DFT results

formula; symmetry; system; method; remark; result; experiment
HfMoTe4; Pm; -; rVV10; -; "theoretical density 7.460 g cm⁻³; average nearest-neighbour interatomic distance 2.840 Å; a-axis lattice constant 6.626 Å; unit cell dimension b 3.759 Å; unit-cell edge length c 14.03 Å; conventional-cell β 90.64 °"; -
MoOS; F-43m; -; PBE; without LO-TO splitting; highest phonon wavenumber at q = 0 (without LO–TO splitting) 385 cm⁻¹; -
AgPbLaTeO6; F-43m; -; r²SCAN; -; "theoretical density 7.868 g cm⁻³; average nearest-neighbour interatomic distance 2.150 Å; a-axis lattice constant 8.301 Å; average distance from the Pb site to its 12 nearest neighbors 2.939 Å"; -
9R-BaMnO3; -; -; PBE; not the ground state; net spin moment 0.60 Bohr magnetons per atom; -
MgCd3Zn2Te6; P3m1; (0001)-plane biaxial strain: +2%, cell clamped out of plane; PBEsol+D3; -; calculated energy gap 0.94 eV; -
Cu3F2Br4; I4/mmm; -; PBE; -; formation enthalpy -0.71 eV atom⁻¹; -
KNaGa2O4; P-1; -; PBEsol; -; cell volume per atom 11.4 Å^3/atom; -
ordered Zr0.5Ti0.5Si; Pmmm; -; RPBE; -; "density of states N(E) averaged over approximately EF ± 0.2 eV 0.538 states/eV per atom; average electron speed at the Fermi level 4.117 10⁵ m/s"; -
rock-salt GaN; Fm-3m; -; r²SCAN; -; cell volume per atom 9.5 Å^3/atom; GaN (P63mc): volume = 11.52 Å³/atom (diffraction)
PtNiGeSi; Pm; -; PBE; -; cell volume per atom 14.6 Å^3/atom; -
Fe7Co5Ni2; P2/m; -1% biaxial strain in the (001) plane; PET-OMat-S (machine-learned potential); -; "ΔE vs. the undeformed cell 1.203 meV atom⁻¹; average of the two in-plane principal stresses (tension taken as positive) -1.505 GPa"; -
ordered WSe1.5S0.5; Cm; -; GW (G0W0 from PBE); -; calculated min. direct gap 1.694 eV; -
B6N5Sb; R32; -; PBE0@PBE; -; calculated energy gap 2.12 eV; -
BaFe2S3; Cmcm; -; SCAN; doubtful: it includes the strain energy of another functional's geometry; formation enthalpy -1.01 eV atom⁻¹; -
TiSe2; P4_2/nmc; -; PBEsol; doubtful; density of states N(E) averaged over approximately EF ± 0.2 eV 0.276 states/eV per atom; -
ordered Ge1.5Si0.5C; P3m1; at p = 3 GPa; AM05; -; cell volume per atom 14.3 Å^3/atom; -
ordered MgGe0.5Si0.5O3; R3; -2.4% (0001) biaxial strain; r2SCAN+D3(BJ); -; calculated energy gap 5.94 eV; -
wurtzite HgSe; -; lattice parameters set to CdSe values; PBE; -; bulk modulus 50 GPa; HgSe (zinc blende, F-43m): bulk modulus = 51.6 GPa (high-pressure elastic constant measurement)
NbWTe4; -; sheet, ε = +3% along the shortest lattice translation, zero transverse strain; PBEsol; doubtful: the average over energy may be far from the value at the Fermi level itself, and can even change the other way; density of states N(E) averaged over approximately EF ± 0.2 eV 0.676 states/eV per atom; -
RuAl2; Fddd; -1% uniaxial strain along [100]; r2SCAN0; -; calculated energy gap 1.30 eV; unstrained RuAl2 (Fddd): band gap = 0.3 eV (polycrystal, 95% dense, Arrhenius fit of resistivity above 500 K)
ordered Sb0.5P0.5AsGa; Cm; -; PBEsol; -; calculated energy gap 0.00 eV; -
GaBC; P-6m2; -; rev-vdW-DF2; doubtful: it includes the strain energy of another functional's geometry; formation enthalpy 0.20 eV atom⁻¹; -
ordered CsGeBr1.5I1.5; Cm; -; PET-OMat-S (machine-learned potential); without LO-TO splitting; highest phonon wavenumber at q = 0 (without LO–TO splitting) 185 cm⁻¹; -
SrTe2; I4/mcm; -; WC; doubtful: the gap is so narrow that the bands may be crossed or inverted; calculated energy gap 0.02 eV; -
Co2PdPtCu4; P4mm; -; PW91; -; calculated energy gap 0.00 eV; -
Ca4GeN4; P21/c; +1.5% biaxial strain in the (010) plane; HSE06; -; calculated energy gap 2.41 eV; -
ordered W0.5Mo0.5SSe; P-6m2; +0.5% [1-100] uniaxial strain; PBE; -; directionally averaged hole effective mass (harmonic mean) 0.742 m_e; -
SnGe3Se3Te; Pm; +1.5% uniaxial strain along [010]; HSE06@PBE; -; calculated min. direct gap 0.985 eV; -
CuMnSb; I-4m2; +3% [110] uniaxial strain; PBEsol; -; "density of states N(E) averaged over approximately EF ± 0.4 eV 0.400 states/eV per atom; maximum local spin moment 3.831 μB; ΔE vs. the undeformed cell 2.629 meV atom⁻¹; uniaxial stress (tension positive) 1.548 GPa"; unstrained CuMnSb (F-43m): ordered moment = 3.4 μB (for Mn, 10 K, time-of-flight neutron powder diffraction refinement)
rock-salt AgCl; Fm-3m; +3% biaxial strain in the (110) plane; PBE; -; "frequency of the lowest Γ-point optical mode (negative values denote imaginary frequencies) 53.51 cm⁻¹; mean electronic dielectric constant ε∞ 4.904; mean long-wavelength refractive index 2.215"; "unstrained AgCl (Fm-3m): refractive index = 2 (rounded); unstrained AgCl (NaCl type, Fm-3m): electronic permittivity = 4 (infrared reflectivity oscillator fit)"
WS2; P6_3/mmc; +1.5% [1-100] uniaxial strain; PET-OMat-S+D3(BJ) (machine-learned potential); -; "ΔE vs. the undeformed cell 2.616 meV atom⁻¹; uniaxial stress (tension positive) 3.171 GPa"; -
Cu2CdTiTe4; I-42m; -0.5% [110] uniaxial strain; PBE; -; "a-axis lattice constant 6.197 Å; unit-cell edge length c 12.34 Å; theoretical density 5.591 g cm⁻³; average nearest-neighbour interatomic distance 2.647 Å; distance from cadmium to the closest atom in its first coordination shell 2.865 Å; distance from Cd to its farthest first-shell neighbor 2.866 Å"; -